First-principles data

formula	space group	case	theory	remark	result	observed
monoclinic Ca4TaSbN6	C2	-	DFT-PBEsol	-	formation energy from the elements -0.94 eV per atom	-
Rb2OsO2F4	C2/m	+0.75% shear strain between [010] and [100]	r²SCAN-L	-	strain energy E_s 0.056 meV atom⁻¹; tangential stress 0.131 GPa	-
alpha-GeTe	R3m	-1.6% biaxial strain in the (10-10) plane	DFT (r2SCAN)	without LO-TO splitting	highest Γ-point phonon frequency 153 cm-1	unstrained GeTe (rhombohedral ferroelectric, R3m): highest zone-centre phonon 127 cm⁻¹ (Raman scattering)
orthorhombic Ta2Ru2CN3	Pmm2	-	OFR2	-	density of states N(E) averaged over approximately E_F ± 0.2 eV 0.491 states/eV per atom	-
tetragonal hafnium monosulfide	I4_1md	-	MS1	-	energy difference ΔE with respect to the P-6m2 phase 26.32 meV atom⁻¹	-
monoclinic Na6AsPS8	Pm	-	AM05	doubtful	electron effective mass 2.24 m₀	-
orthorhombic WRuCoPd	Pmmm	-	MS-B86bl	doubtful: it includes the strain energy of another functional's geometry	formation energy from the elements 0.01 eV per atom	-
tetragonal LaMnFeGe2	I-4m2	constrained to the LaMnFeSi2 lattice	LAK	doubtful: a control may not isolate what it is meant to, or may not be quite as described	net spin moment 1.24 μB/atom	-
monoclinic Hf4CO	P2/m	-	DFT-PBEsol	-	min. optical phonon freq. at Γ (imag. as negative) 85.96 cm-1	-
HfTa2Mo	P4/mmm	-	DFT-PBEsol	-	θ_D from elastic constants 214.2 K	-
orthorhombic ordered Si0.5Ge0.5O2	Pnc2	-	DFT (r2SCAN)	-	min. optical phonon freq. at Γ (imag. as negative) 242.4 cm-1; mean clamped-ion dielectric constant 3.680; direction-averaged n(0) 1.918	-
tetragonal ordered Mg0.5Zn0.25Cd0.25Se	I-4	-	DFT-PBEsol	-	formation energy from the elements -0.91 eV per atom	-
monoclinic Sc6S2Se2Te5	C2/m	-	rVV10	without LO-TO splitting	highest Γ-point phonon frequency 321 cm-1	-
trigonal Ti6CN5	P-31m	-	DFT (r2SCAN)	-	V/N 9.6 Å³/atom	-
hexagonal LaAgPb	P6_3mc	-	DFT-PBEsol	without LO-TO splitting	highest Γ-point phonon frequency 139 cm-1	-
monoclinic BaHfSiO5	C2/c	-	DFT (r2SCAN)	-	theoretical smallest direct gap 5.023 eV	-
tetragonal La2NiAg	P4/mmm	-	DFT (r2SCAN)	-	formation energy from the elements -0.22 eV per atom	-
orthorhombic Y4AsBi3	Cmmm	-	DFT (LDA)	-	V/N 27.6 Å³/atom	-
Sr6SnGeNF	F-43m	-	GW (G0W0 from r²SCAN)	-	theoretical smallest direct gap 0.439 eV	-
KFeF6	R-3m	-	B3LYP	without LO-TO splitting	highest Γ-point phonon frequency 666 cm-1	-
BaCuSi2P3	P21/m	-	AM05	-	theoretical energy band gap 0.26 eV	-
Ba2Ag2Al	Immm	-	hybrid DFT (HSE06)	-	density of states N(E) averaged over approximately E_F ± 0.2 eV 0.615 states/eV per atom; G_Hill 12.37 GPa; Hill Young's modulus E_H 31.90 GPa; Hill-averaged Poisson ratio 0.290; polycrystalline P-wave velocity 2.759 km/s; isotropic aggregate V_S 1.501 km/s	-
tetragonal TiRu4Al3	P4/mmm	-	DFT-PBEsol	-	electrical resistivity at 300 K 12.4 μΩ cm	-
trigonal Lu2C	P-3m1	-	PET-OMat-S (machine-learned potential)	-	formation energy from the elements -0.38 eV per atom	-